First-principles data

When GdB6 (Pm-3m) is measured, the C44 is 42 GPa (single crystal, 200 K, ultrasonic). With LAK, we obtain for GdB6 (space group Pm-3m) an elastic stiffness coefficient c33 of 486 GPa, an elastic stiffness coefficient c44 of 52.8 GPa and an elastic stiffness coefficient c66 of 52.8 GPa.

Experiment gives CsBr (Pm-3m) a = 4.29 Å (CsCl type). Calculations on B2 CsBr with r2SCAN-L yield a unit-cell parameter a of 4.303 Å.

Calculations on hexagonal molybdenum germanide Mo5Ge3 (space group P63/mcm, hexagonal) with RPBE yield an E_form of 0.01 eV/atom.

Calculations on layered LiVO2 (space group R-3m, rhombohedral) with revPBE+D3 yield an atomic volume of 8.3 Å³ per atom.

Experimentally, PrScO3 (Pnma) has a = 5.78, b = 8.024, c = 5.607 Å (orthorhombic perovskite, Pnma setting, powder X-ray diffraction, on the paper's own axes). With vdW-DF2, we obtain for orthorhombic praseodymium scandium oxide PrScO3 (space group Pnma, orthorhombic) a unit-cell parameter a of 5.935 Å, a lattice constant b of 8.223 Å and a unit-cell parameter c of 5.725 Å.

Measurements on CrSi (P213) find a volume of 12.33 Å³/atom (diffraction). Calculations on B20 CrSi with PBE+D3 yield an atomic volume of 11.7 Å³ per atom.

Calculations on trigonal barium tantalum oxide Ba5Ta4O15 (space group P-3m1, trigonal) with r2SCAN (remark: of the electrons alone, at long wavelengths) yield an optical refractive index of 2.09 and an optical anisotropy Δn of 0.107.

In the lab, InI (Cmcm) shows a formation enthalpy of -116.3 kJ/mol, or -0.6027 eV/atom (298 K). With HSE06, corrected for spin-orbit coupling, we obtain for orthorhombic indium iodide InI (space group Cmcm, orthorhombic) an E_form of -0.51 eV/atom.

In the lab, PtS2 (P-3m1) shows a band gap of 0.95 eV. Calculations on 1T-PtS2 with LDA yield a calculated bandgap energy of 0.00 eV.

Experiment gives SrB4O7 (Pmn21) a volume of 8.37 Å³/atom (diffraction). With PBE+D3, we obtain for orthorhombic SrB4O7 (space group Pmn21, orthorhombic) an atomic volume of 8.4 Å³ per atom.

With PET-OMat (a learned potential that was trained on PBE), at its own relaxed structure and not DFT's, we obtain for orthorhombic HfAu3 intermetallic (space group Pmmn, orthorhombic) an E_form of -0.50 eV/atom.

In the lab, Cu6Sn5 (C2/c) shows a shear modulus of 32.68 GPa (293 K, from Young's modulus and Poisson's ratio measured in compression), a Young's modulus of 112.3 GPa (nanoindentation) and a Poisson's ratio of 0.31 (ultrasonic pulse-echo). With RPBE, we obtain for monoclinic Cu6Sn5 a modulus of elasticity in shear (isotropic) of 32.0 GPa, a polycrystalline elastic modulus E of 83.5 GPa, an isotropic Poisson's ratio of 0.306, an elastic stiffness coefficient c11 of 123 GPa, an elastic stiffness coefficient c12 of 49.5 GPa and an elastic stiffness coefficient c13 of 47.1 GPa.

Experimentally, NaBiO3 (R-3) has a band gap of 2.6 eV. Calculations on ilmenite NaBiO3 (on the r2SCAN structure) with G0W0 and the Bethe-Salpeter equation, for the lowest exciton, which may be dark or indirect (remark: estimated for the indirect exciton, with the direct one at 2.74 eV) yield a calculated optical band gap of 2.58 eV.

As measured, K4Ge(P2S6)2 (C2/c) has a volume of 25.91 Å³/atom (293 K, diffraction). With B3LYP, we obtain for monoclinic K4Ge(P2S6)2 (space group C2/c, monoclinic) (remark: it relaxed far from the starting structure) an atomic volume of 32.4 Å³ per atom.

In the lab, TeCl4 (C2/c) shows a formation enthalpy of -323.8 kJ/mol (298.15 K). Calculations on monoclinic TeCl4 (space group C2/c, monoclinic) with vdW-DF-cx yield an E_form of -0.76 eV/atom.

When Pt5Se4 (P21/c) is measured, the volume is 18.35 Å³/atom (diffraction). With PET-OMATPES (a learned potential that was trained on r2SCAN), at its own relaxed structure and not DFT's, we obtain for luberoite (Pt5Se4) an atomic volume of 18.8 Å³ per atom.

Experimentally, CuInS2 (I-42d) has a volume of 21.20 Å³/atom (diffraction). With LDA, we obtain for chalcopyrite CuInS2 an atomic volume of 20.1 Å³ per atom.

When BaLa2ZnO5 (I4/mcm) is measured, a = 6.91, c = 11.598 Å (diffraction). Calculations on BaLa2ZnO5 (space group I4/mcm) with r2SCAN+D4 yield a unit-cell parameter a of 6.886 Å and a unit-cell parameter c of 11.558 Å.

Experiment gives BeSO4 (I-4) a volume of 11.59 Å³/atom (diffraction). Calculations on α-BeSO4 with PBE0 yield an atomic volume of 12.0 Å³ per atom.

With revPBE, we obtain for monoclinic manganese tungsten oxide MnWO4 (space group P2/c, monoclinic) (remark: the highest of several in any direction) a long-wavelength LO phonon frequency ωLO of 804 cm⁻¹.

Measurements on SrH2 (Pnma) find a = 6.361, b = 3.857, c = 7.303 Å (293 K, diffraction, on the paper's own axes). Calculations on cotunnite-type SrH2 (space group Pnma, orthorhombic) with revPBE+D3 yield a unit-cell parameter a of 6.247 Å, a lattice constant b of 3.813 Å and a unit-cell parameter c of 7.215 Å.

In the lab, KZnF3 (Pm-3m) shows a bulk modulus of 79.97 GPa (perovskite, 295 K, adiabatic, ultrasonic pulse). Calculations on cubic KZnF3 with HSE06+D3 yield a compression modulus of 83 GPa.

Measurements on CuInSe2 (I-42d) find a shear modulus of 21.81 GPa (polycrystal, 295 K, from pulse-echo speeds of sound), a Young's modulus of 58.94 GPa (polycrystal, 295 K, from pulse-echo speeds of sound) and a Poisson's ratio of 0.35 (polycrystal, 295 K, from pulse-echo speeds of sound). With r2SCAN+rVV10, we obtain for chalcopyrite CuInSe2 (space group I-42d, tetragonal) a modulus of elasticity in shear (isotropic) of 22.9 GPa, a polycrystalline elastic modulus E of 61.4 GPa, an isotropic Poisson's ratio of 0.341, an elastic stiffness coefficient c11 of 82.1 GPa, an elastic stiffness coefficient c12 of 55.5 GPa and an elastic stiffness coefficient c13 of 55.7 GPa.

In the lab, LiCa3OsO6 (R-3c) shows a volume of 12.17 Å³/atom (290 K, diffraction). Calculations on rhombohedral lithium calcium osmium oxide LiCa3OsO6 (space group R-3c, rhombohedral) with r2SCAN yield an atomic volume of 12.1 Å³ per atom.

In experiments on YAlO3 (Pnma), the bulk modulus is 192 GPa. With PBEsol, Reuss's bound at 300 K, on the crystal relaxed again in that, we obtain for orthorhombic yttrium aluminum oxide YAlO3 (space group Pnma, orthorhombic) a compression modulus of 195 GPa.

Calculations on tetragonal TeI4 (space group I41/amd, tetragonal) with r2SCAN yield a calculated smallest valence-to-conduction band separation at the same k-point of 1.98 eV.

As measured, K2Hg3Sn2S8 (Aea2) has a volume of 27.20 Å³/atom (293 K, diffraction). With revPBE+D3, we obtain for K2Hg3Sn2S8 (space group Aea2) an atomic volume of 26.6 Å³ per atom.

In the lab, ZrSiS (P4/nmm) shows a volume of 16.86 Å³/atom (diffraction). With r2SCAN, we obtain for ZrSiS (space group P4/nmm) an atomic volume of 17.1 Å³ per atom.

With r2SCANh, we obtain for β-Mo2N a magnetization M of 0.00 μB per atom.

In the lab, OsTe2 (Pa-3) shows a volume of 21.81 Å³/atom (diffraction). Calculations on cubic osmium telluride OsTe2 (space group Pa-3, cubic) with revTPSS yield an atomic volume of 21.8 Å³ per atom.

When Ni2HfGa (Fm-3m) is measured, a = 6.045 Å (diffraction). With AM05, we obtain for L21 Ni2HfGa a unit-cell parameter a of 5.994 Å.

Experiment gives PbS (Fm-3m) a highest zone-centre phonon of 65 cm⁻¹ (at 300 K). Calculations on galena (PbS) (space group Fm-3m) with rVV10 (remark: without LO-TO splitting) yield a maximum zone-center phonon frequency (no LO-TO splitting) of 62 cm⁻¹.